C4H2O3 (P212121): theory against experiment

Volume. Calculations give 10.82 Å³/atom with r2SCAN+rVV10. In the lab it is 11.48 Å³/atom (130 K, diffraction).